Calculated properties

| Crystal | Symmetry | expt. | Method | Calculated electronic band gap [eV] |
|---|---|---|---|---|
| La3LuSe6 | Pnnm | band gap = 1.26 eV (powder, diffuse reflectance) | r2SCAN+D4 | 0.74 |
| CsCl-type CsAu | Pm-3m | optical gap = 2.6 eV (optical absorption) | SCAN | 1.56 |